{"formula": "WO3", "sg": "P-421m", "case": "+0.75% biaxial strain in the (001) plane", "xc": "B3LYP", "cell volume per atom [A^3/atom]": 14.3, "observed": "unstrained WO3 (P21/c): volume = 13.24 Å³/atom (diffraction)"}
{"formula": "Fr2Li2Hg2TeSe3", "sg": "C2", "xc": "r2SCAN", "cell volume per atom [A^3/atom]": 31.1}
{"formula": "NbPd", "sg": "Pmma", "xc": "r2SCAN", "cell volume per atom [A^3/atom]": 16.2}
{"formula": "AgAuSn8", "sg": "C222", "case": "-2% (100) biaxial strain", "xc": "PBEsol", "computed energy gap [eV]": 0.00}
{"formula": "TaCuAg", "sg": "P4/nmm", "xc": "PET-OMat-S (machine-learned potential)", "cell volume per atom [A^3/atom]": 16.0}
{"formula": "AgSnBi", "sg": "F-43m", "xc": "rSCAN", "E_form [eV/atom]": 0.13}
{"formula": "Ac2SH4", "sg": "R-3m", "xc": "HSE06", "remark": "doubtful", "me* [m_0]": 0.65}
{"formula": "EuAl2GaSi", "sg": "I4mm", "xc": "r2SCAN", "density of electronic states g(E) within roughly 0.2 eV on either side of the Fermi level [states/eV per atom]": 0.543, "near-EF spin polarization [%]": 17.73, "maximum spin magnetic moment on a single atom [μB]": 6.514}
{"formula": "CsCaP", "sg": "P4/nmm", "xc": "MS-PBEl", "computed smallest direct gap [eV]": 2.348}
{"formula": "Na2LaBiTe2S2", "sg": "P2/m", "xc": "PET-OMat-S (machine-learned potential)", "remark": "doubtful: the cell and its end members may not have kept one structure", "formation energy referenced to the P2/m phases of Na2LaBiTe4 and Na2LaBiS4 [meV atom⁻¹]": 27.59}
{"formula": "Mg3Hf3Ni5Pd", "sg": "Cmm2", "xc": "SevenNet-l3i5 (machine-learned potential)", "bulk modulus K [GPa]": 95}
{"formula": "LuIn2AuO6", "sg": "P-1", "xc": "HSE06", "computed smallest direct gap [eV]": 3.385, "Hill shear modulus [GPa]": 56.05, "isotropic Young's modulus in the Voigt–Reuss–Hill (VRH) scheme [GPa]": 144.8, "Voigt-Reuss-Hill Poisson ratio ν_VRH": 0.292, "aggregate compressional wave velocity VP [km s⁻¹]": 4.595, "S-wave velocity of the polycrystalline material [km s⁻¹]": 2.492}